Computed values

Within RPBE, an ultrathin sheet of Br4LaNd (under an in-plane biaxial strain of +6%) is found to have a largest spin moment on one atom of 4.105 μB. bismuth monotelluride (No. 166) was studied in GFN1-xTB (tight binding) (remark: doubtful: it relaxed to a cell whose proportions differ from the given one's by over 8%), where its volume equals 29 Å³ per atom. As measured, BiTe (P-3m1) has a volume of 33.94 Å³/atom (diffraction). Bi2In2Se3Te3 (No. 8) was studied in PET-OMat-S+D3(BJ) (machine-learned potential) (remark: without LO-TO splitting), where its highest zone-center phonon frequency equals 186 cm⁻¹. berndtite (tin(IV) sulfide) (No. 164) (+1% biaxial (0001) strain at constant perpendicular cell length) was studied in GW (G0W0@PBE), where its calculated band gap equals 2.0 eV. Measurements on unstrained SnS2 (CdI2 type, P-3m1) find a band gap of 2.22 eV (single crystal, 300 K, indirect, allowed transitions, optical absorption). PdPt3 (Fm-3m) was studied in DFT (PBE), where its density of states within about 0.2 eV of the Fermi level equals 0.957 states/eV per atom and its mean Fermi velocity equals 4.706 10⁵ m/s. Within vdW-DF, Cd2SeTe (No. 166) is found to have a density of states within about 0.2 eV of the Fermi level of 0.318 states/eV per atom and a mean Fermi velocity of 3.827 10⁵ m/s. trigonal GST147 (biaxial ε_∥ = -1.2%, (0001) plane) was studied in r2SCAN+rVV10, where its volume equals 31 Å³ per atom. AsF4Na (No. 166) was studied in HSE06@PBE, where its calculated band gap equals 5.4 eV. Within PET-OMat-S+D3(BJ) (machine-learned potential), Cd3O4Zn (No. 215) (biaxial ε_∥ = +0.5%, (001) plane) is found to have a volume of 15 Å³ per atom. Br3Cl3Na2Os (No. 42) was studied in DFT (PBEsol), where its density equals 3.930 g/cm³, its mean distance to the nearest neighbour equals 2.509 Å, its lattice constant a equals 9.762 Å, its lattice constant b equals 9.777 Å, its lattice constant c equals 10.31 Å and its mean distance from the Na site to its 12 nearest neighbours equals 3.517 Å. Within DFT (PBEsol), CdMg2O4Zn (No. 156) (biaxial ε_∥ = +1%, (11-20) plane) is found to have a strain normal to the (11-20) plane of -1.085 %. Within r2SCAN meta-GGA, wurtzite gallium(III) arsenide is found to have a volume of 23 Å³ per atom. Experiment gives GaAs (F-43m) a volume of 22.59 Å³/atom (diffraction). Within revPBE, As2Ga3P (No. 8) is found to have an energy relative to the Imm2 order of 1.823 meV/atom. cubic ClCsO4 (biaxial ε_∥ = +2.4%, (111) plane) was studied in DFT (PBE), where its volume equals 23 Å³ per atom. As measured, unstrained ClCsO4 (F-43m) has a volume of 21.01 Å³/atom (diffraction). Within DFT (PBEsol), Al2AsSb (No. 160) (biaxial ε_∥ = +1.6%, (10-10) plane) is found to have a lattice constant c of 20.90 Å, a density of 3.912 g/cm³, a mean distance to the nearest neighbour of 2.533 Å, a shortest distance from Sb to its first shell of neighbours of 2.622 Å, a longest distance from Sb to its first shell of neighbours of 2.693 Å and a strain normal to the (10-10) plane of -1.069 %. Within Stillinger-Weber (force field), CdSSeZn (No. 156) (biaxial ε_∥ = +1.5%, (0001) plane) is found to have a volume of 24 Å³ per atom. Within DFT (PBE), Cd3HgSeTe4Zn (No. 21) is found to have a formation energy of -0.4 eV per atom. aluminium tantalate (No. 7) (in the ScTaO4 lattice) was studied in DFT (PBEsol), where its calculated smallest direct gap equals 2.875 eV. Al3InO6 (No. 8) was studied in DFT (PBEsol), where its calculated smallest direct gap equals 1.704 eV. Within MACE-MPA-0 (machine-learned potential), lead zirconate titanate 50/50 (No. 25) is found to have a bulk modulus of 64 GPa. Measurements on PbZr0.5Ti0.5O3 (alloy) find a bulk modulus of 76 GPa (ceramic, sample possibly porous). AlBN2 (No. 164) was studied in DFT-LDA, where its calculated band gap equals 2.1 eV. Within DFT (PBE), cubic perovskite calcium zirconium oxide (remark: doubtful) is found to have a hole mass (harmonic mean over directions) of 1.314 m_e. RuAl2 (Fddd) (+1% uniaxial strain along [100]) was studied in DFT (PBEsol), where its lowest optical phonon at the zone centre (negative if imaginary) equals 125.4 cm⁻¹. Within rigid-ion Morse (force field), diopside (calcium magnesium disilicate) (No. 15) (+1.5% strain applied along the [010] axis) is found to have a volume of 11 Å³ per atom. Experiment gives unstrained CaMgSi2O6 (C2/c) a volume of 10.98 Å³/atom (diffraction). HgSe2Zn (No. 160) was studied in DFT (PBE), where its volume equals 28 Å³ per atom. Within DFT (PBEsol), F6Li2V (No. 136) is found to have a density of 3.167 g/cm³, a mean distance to the nearest neighbour of 1.878 Å, a lattice constant a of 4.587 Å, a lattice constant c of 8.911 Å and a mean distance from the V site to its 6 nearest neighbours of 1.851 Å. In experiments on it, a = 4.6, c = 8.966 Å (powder X-ray diffraction). CO4Sn (No. 9) (+2% biaxial (001) strain at constant perpendicular cell length) was studied in DFT (PBEsol), where its mean distance to the nearest neighbour equals 1.488 Å, its shortest distance from C to its first shell of neighbours equals 1.368 Å and its longest distance from C to its first shell of neighbours equals 1.441 Å. MnFe3Pt2Pd2 (Pmmm) was studied in MACE-MPA-0 (machine-learned potential), where its volume equals 14 Å³ per atom. Within DFT (PBE), Al2GaInP4 (No. 115) is found to have a lowest optical phonon at the zone centre (negative if imaginary) of 70.92 cm⁻¹. Ge3Sn (No. 156) was studied in DFT (PBEsol), where its volume equals 26 Å³ per atom. In2SSe (No. 187) was studied in rev-vdW-DF2, where its mean electron effective mass equals 0.09 electron masses. CaMn2Sb2 (P-3m1) (-0.8% biaxial strain in the (0001) plane) was studied in r2SCAN meta-GGA, where its largest spin moment on one atom equals 4.217 μB. In the lab, unstrained CaMn2Sb2 (P-3m1) shows an ordered moment of 3.46 μB (for Mn, neutron diffraction).